First-principles data

Within PET-OMat-S (machine-learned potential), MgCr4O8 [F-43m] (+1% biaxial strain in the (001) plane) is found to have a strain energy per atom of 0.905 meV/atom and an avg. in-plane stress (+ = tension) of 1.307 GPa.
Within r²SCAN+rVV10, MnZnS2 [Cm] (+1% biaxial strain in the (001) plane) is found to have a highest spin moment of any atom of 4.105 Bohr magnetons.
Within PET-OMAD-S (machine-learned potential), Mg₂AsI [R3m] (under biaxial strain of +3% in the (0001) plane, other dimensions fixed) (remark: without LO-TO splitting) is found to have a highest Γ-point phonon frequency of 332 cm⁻¹.
wurtzite ZnSe [P6₃mc] was studied in PET-MAD-S 1.6 (machine-learned potential), where its second-order elastic constant C44 equals 23.91 GPa.
Measurements on ZrO2 (P42/nmc) find a band gap of 5.8 eV (tetragonal). Within WC, ZrO2 [P42/nmc] is found to have a calculated band gap of 4.0 eV.
Within MACE-MPA-0 (machine-learned potential), the calcium zinc tin oxide Ca₈ZnSnO₁₀ [R3̄m] is found to have a polycrystalline shear modulus in the Voigt-Reuss-Hill approximation of 51.96 GPa, a Hill Young's modulus E_H of 134.4 GPa, a second-order elastic constant C11 of 179.6 GPa, a second-order elastic constant C12 of 81.58 GPa, a second-order elastic constant C13 of 60.79 GPa and a second-order elastic constant C33 of 211.6 GPa.
the hafnium zirconium selenide HfZr₃Se₈ [P3̄m1] was studied in GFN1-xTB (tight binding) (remark: doubtful: it relaxed to a cell whose proportions differ from the given one's by over 8%), where its mean atomic volume equals 25 Å³/atom.
Within PBE, a two-dimensional crystal of LaOBiS₂ (strained -1.6% along both in-plane axes) is found to have an IP of 5.2 eV.
Within r²SCAN+rVV10, InGa₄P₂Bi₃ [R3m] is found to have a calculated band gap of 0.0 eV.
AgCu3O2 [Cmce] (-1% uniaxial strain along [100]) was studied in PBEsol, where its mean transverse normal strain equals 0.412 %.
Within rVV10, the tin zinc titanium telluride SnZnTiTe₄ [R3m] is found to have a DOS near E_F (about ±0.2 eV) of 0.416 states/eV per atom, a spin polarization P close to the Fermi level of 54.10 % and a highest spin moment of any atom of 0.289 Bohr magnetons.
Measurements on Ag3AsS3 (R3c) find a band gap of 1.85 eV (proustite, powder, diffuse reflectance spectroscopy). Within HSE06@PBE, Ag₃AsS₃ [R3c] is found to have a calculated band gap of 1.9 eV.
the iridium platinum nickel silicide Ir₂PtNiSi₄ [Pm] was studied in PBE, where its mean atomic volume equals 14 Å³/atom.
Within PET-MAD-S 1.6 (machine-learned potential), the barium calcium titanium oxide BaCaTi₂O₆ [P4/mmm] is found to have a mean atomic volume of 12 Å³/atom.
B2 CoAl [Pm3̄m] was studied in PBEsol (remark: without LO-TO splitting), where its highest Γ-point phonon frequency equals 341 cm⁻¹.
Within PBE, Ba2SnTiO6 [Amm2] (+0.5% uniaxial strain along [001]) is found to have a calculated band gap of 2.3 eV.
Ga2Sb2Se3Te3 [Cm] was studied in LDA (remark: doubtful), where its DOS near E_F (about ±0.2 eV) equals 0.154 states/eV per atom.
When GaAl2N3 (alloy, P63mc) is measured, the band gap is 4.87 eV (film, optical transmittance and reflectance). GaAl2N3 [Cm] was studied in B3LYP, where its calculated band gap equals 5.0 eV.
Within PBE+U, the calcium cobalt oxide CaCo₂O₃ [Pmmn] is found to have a net spin moment of 0.0 μ_B/atom.
Within HSE06@PBE, Cs2SnBr6 [Fm-3m] (on the lattice of Cs2SnI6) is found to have a calculated direct band gap of 2.801 eV.
Within PBEsol, the magnesium gallium indium oxide Mg₂GaIn₃O₈ [R3̄m] is found to have a formation energy of -2.0 eV/atom.
Within PBE+D3(BJ), CdI2-type MgI2 [P-3m1] (+2.4% biaxial strain in the (0001) plane, other dimensions held) is found to have a calculated direct band gap of 3.459 eV.
Within MACE-MPA-0 (machine-learned potential), BaCaHf2O6 [Amm2] is found to have a minimum optical phonon frequency ω_min at the Γ point (imaginary modes negative) of -85.26 cm⁻¹.
the platinum palladium nickel silicide PtPdNi₂Si₄ [Pm] ((010) in-plane biaxial strain of +0.8%) was studied in PBEsol, where its distance from silicon to the furthest atom in its first coordination sphere equals 2.737 Å and its strain along the (010) plane normal equals -1.048 %.
HfCo₆Ge₃Si₃ [P6̄m2] was studied in PBEsol, where its mean atomic volume equals 12 Å³/atom.
the lanthanum iron aluminum oxide La₂FeAlO₆ [Fm3̄m] (P = 6 GPa) was studied in PBE, where its highest spin moment of any atom equals 3.989 Bohr magnetons.
A sheet of Hf2PtS5Se (-1% uniaxial strain in its plane, at right angles to a shortest lattice vector) was studied in PBE (remark: doubtful), where its electron affinity equals 4.8 eV.
Within PET-OMAD-S (machine-learned potential), Nb₂Cr₂CN [P4mm] ((001) in-plane biaxial strain of -1.5%) is found to have a strain energy per atom of 9.632 meV/atom and an avg. in-plane stress (+ = tension) of -9.665 GPa.
Within optB88-vdW, 1T-PtSe2 [P-3m1] (remark: doubtful: it relaxed to a cell whose proportions differ from the given one's by over 8%) is found to have a minimum optical phonon frequency ω_min at the Γ point (imaginary modes negative) of 160.4 cm⁻¹.
Within PBEsol, the lutetium indium gallium oxide LuInGa₂O₆ [Cm] is found to have a direction-averaged hole mass m_h (harmonic mean) of 2.019 mₑ.
Within PBE, cubic perovskite CaRuO₃ (remark: not the ground state) is found to have a DOS near E_F (about ±0.2 eV) of 0.386 states/eV per atom, a spin polarization P close to the Fermi level of -12.08 % and a highest spin moment of any atom of 1.089 Bohr magnetons.
A two-dimensional crystal of titanium tin sulfide TiSnS₄ (strained +1.2% along both in-plane axes) was studied in PBE, where its mean nearest-neighbor separation equals 2.494 Å, its out-of-plane distance between the outermost atoms equals 2.867 Å, its shortest center-to-vertex distance in the S coordination polyhedron equals 2.461 Å and its distance from sulfur to the furthest atom in its first coordination sphere equals 2.640 Å.